Simulation summary

| Formula | Symmetry | System | Method | Calculated band gap [eV] | measured |
|---|---|---|---|---|---|
| ordered Sn0.1875Ge0.75Si0.0625 | R3m, no. 160 | - | TM | 0.00 | - |
| lithium bromide | P6_3mc, no. 186 | under 3 GPa pressure | HSE06 | 6.33 | LiBr (Fm-3m) at ambient pressure: band gap = 7.6 eV |
| zinc monosulfide | P6_3/mmc, no. 194 | - | HSE12 | 3.41 | ZnS (sphalerite, F-43m): band gap = 3.54 eV (298 K) |
| TiSOCl6 | P-1 | - | HSE06+D3(BJ) | 3.70 | - |